Calculated properties

Q: What does GGA-PBEsol give for tetragonal Nb-Co-Al compound NbCo2Al3 (No. 123)?
A: The DOS within ~0.4 eV of EF is 0.542 states/eV per atom.

Task: estimate the GGA-PBEsol result for monoclinic Ga4YLaCa2SiGe3 (No. 8).
Answer: DOS within ~0.4 eV of EF 0.359 states/eV per atom and formation energy referenced to the C2/m phases of Ca2LaYGa4Si4 and Ca2LaYGa4Ge4 1.830 meV/atom

Task: estimate the r²SCAN result for gallium on the phosphorus site (GaP) in wurtzite-derived Mg2PN3 (1 in 6).
Answer: theoretical maximum bandgap in the neighbourhood of the Fermi energy 3.700 eV and theoretical HOMO-LUMO energy gap ΔEHL 0.000 eV
In experiments on undoped Mg2PN3 (Cmc21), the band gap is 5.0 eV (powder, diffuse reflectance).

Q: What does DSH give for protactinium on the uranium site (PaU) in rhombohedral barium uranium silver sulfide Ba3UAgS6 (No. 167) (1 in 4) (remark: doubtful: the k-points may have missed a band edge, or a crossing of bands)?
A: The theoretical maximum bandgap in the neighbourhood of the Fermi energy is 3.490 eV and the theoretical HOMO-LUMO energy gap ΔEHL is 3.490 eV.

Task: estimate the DD-r2SCANH result for cadmium on the zirconium site (CdZr) in orthorhombic zirconium dioxide (ZrO2) (No. 29) (12.5% Cd).
Answer: theoretical maximum bandgap in the neighbourhood of the Fermi energy 3.770 eV, theoretical HOMO-LUMO energy gap ΔEHL 1.567 eV, total spin magnetic moment of the cell 2 μB and maximum site-projected spin moment 0.526 μB
In the lab, undoped ZrO2 (P21/c) shows a band gap of 5.5 eV.

Task: estimate the r²SCAN result for neutral carbon on the boron site (CB) in orthorhombic UB2C (32-atom cell).
Answer: DOS within ~0.4 eV of EF 0.973 states/eV per atom

Q: What does HSE give for tetragonal magnesium silver titanium sulfide MgAg2TiS4 (No. 82) (remark: doubtful)?
A: The CBM effective mass is 1.11 m₀.

Q: What does OFR2 give for a neutral hafnium self-interstitial (Hf(i)) in trigonal hafnium palladium arsenide Hf6PdAs2 (No. 157) (27-atom cell)?
A: The DOS within ~0.4 eV of EF is 0.674 states/eV per atom.

Q: What does r²SCAN give for a neutral vacant arsenic site (VAs) in cubic barium arsenide Ba2As (No. 225) (24-atom cell)?
A: The mean radial shift ⟨Δr⟩ of the defect's first neighbours (negative if inward) is 0.096 angstrom and the maximum host-atom displacement is 0.096 angstrom.

Task: estimate the BLYP result for orthorhombic Pb6SeTe5 (No. 47).
Answer: theoretical maximum bandgap in the neighbourhood of the Fermi energy 0.583 eV and theoretical HOMO-LUMO energy gap ΔEHL 0.583 eV

Q: What does r²SCAN give for the hexagonal Ti-Co-Ga compound Ti3Co2Ga3 (10-10) surface (No. 189) (17.1 Å film)?
A: The average nearest-neighbor distance ⟨dNN⟩ is 2.483 angstrom, the film thickness measured between the outermost atomic centers is 15.95 angstrom and the closest atom–atom distance is 2.334 angstrom.

Q: What does r2SCAN+D3(BJ) give for rhombohedral hafnium titanium sulfide Hf3TiS8 (No. 166)?
A: The cell volume per atom is 22.1 Å³/atom.

Task: estimate the r²SCAN result for cubic lithium copper silicide LiCu2Si (No. 225).
Answer: DOS within ~0.4 eV of EF 0.208 states/eV per atom

Task: estimate the r²SCAN result for a neutral C interstitial in Ta4Cr9 (R-3m) (52-atom cell).
Answer: DOS within ~0.4 eV of EF 0.800 states/eV per atom

Task: estimate the GGA-PBEsol result for Sc5PtAu4 (P4/mmm).
Answer: wavenumber of the lowest-lying optical phonon at the Brillouin zone centre (negative if imaginary) 40.46 cm^-1

Q: What does GGA-PBEsol give for the rhombohedral barium strontium platinum silicide BaSrPtSi (11-20) surface (No. 160) (4.3 Å film)?
A: The surface energy per unit area is 0.66 J m-2.

Task: estimate the DFT-LDA result for neutral antimony on the thallium site (SbTl) (site 1 of 2) in triclinic TlSbSe2 (No. 1) (32-atom cell, from the pure elements) (remark: doubtful: it includes the strain energy of another functional's geometry).
Answer: formation energy 1.35 eV

Q: What does MACE-MPA-0 (machine-learned potential) give for the (1 0 0) face of orthorhombic cobalt monosilicide (CoSi) (No. 62) (5.3 Å film)?
A: The surface energy per unit area is 2.33 J m-2.

Task: estimate the HSEsol result for the tetragonal Ti-Ga compound TiGa2 (0 0 1) surface (No. 141) (18.1 Å film).
Answer: DOS within ~0.2 eV of EF 0.280 states/eV per atom

Q: What does GGA-PBEsol give for triclinic AlAgSiTe3Se (No. 1)?
A: The arithmetic mean of the Voigt and Reuss shear moduli is 19.02 GPa, the E_Hill is 48.10 GPa, the largest normal-mode wavenumber at the simulation cell's Brillouin-zone center is 378.4 cm^-1, the formation energy referenced to the I-4 phases of AgAlSiTe4 and AgAlSiSe4 is 8.847 meV/atom, the VRH Poisson's ratio is 0.264 and the speed of sound (longitudinal, polycrystalline) is 3.361 km s⁻¹.

Q: What does rVV10 give for a two-dimensional crystal of monoclinic niobium cobalt telluride NbCo2Te3 (No. 11) (1 layer)?
A: The average nearest-neighbor distance ⟨dNN⟩ is 2.585 angstrom, the thickness excluding van der Waals radii is 3.958 angstrom, the lattice parameter along the a axis is 3.746 angstrom and the length of lattice vector b is 10.72 angstrom.

Q: What does CHGNet 0.3.0 (machine-learned potential) give for the orthorhombic vanadium titanium molybdenum oxide V2TiMoO8 (0 1 0) surface (No. 71) (9.8 Å film)?
A: The surface energy per unit area is 0.48 J m-2.

Task: estimate the PET-OMAD-S (machine-learned potential) result for hexagonal scandium tin silicide Sc6Sn2Si (No. 189).
Answer: bulk modulus B 73 GPa

Task: estimate the r²SCAN result for rhombohedral Sc-Rh-Cu compound Sc3Rh4Cu (No. 166).
Answer: cell volume per atom 15.4 Å³/atom